Computed values

HfS₃ (hafnium trisulphide) [P2₁/m, #11], Pd at the Hf position (Pd_Hf), on 1 of 8 sublattice sites
functional: DD-r²SCANH
remark: doubtful
calculated largest eigenvalue gap in the neighborhood of the Fermi level: 1.215 eV
experiment: undoped HfS3 (P21/m): band gap = 1.95 eV

Mo3S5Te [Cm]
functional: r²SCAN+D3(BJ)
calculated energy band gap: 0.94 eV

hexagonal lanthanum sesquioxide [P3̄m1, #164], vanadium at the La position, on 1 of 18 sublattice sites
functional: DSH
remark: doubtful
calculated largest eigenvalue gap in the neighborhood of the Fermi level: 5.221 eV
experiment: undoped La2O3 (P-3m1): band gap = 5.4 eV

HgF2 [Fm-3m], (110) surface, 15.7 Å film
functional: DFT (r2SCAN)
electron affinity (EA): 6.07 eV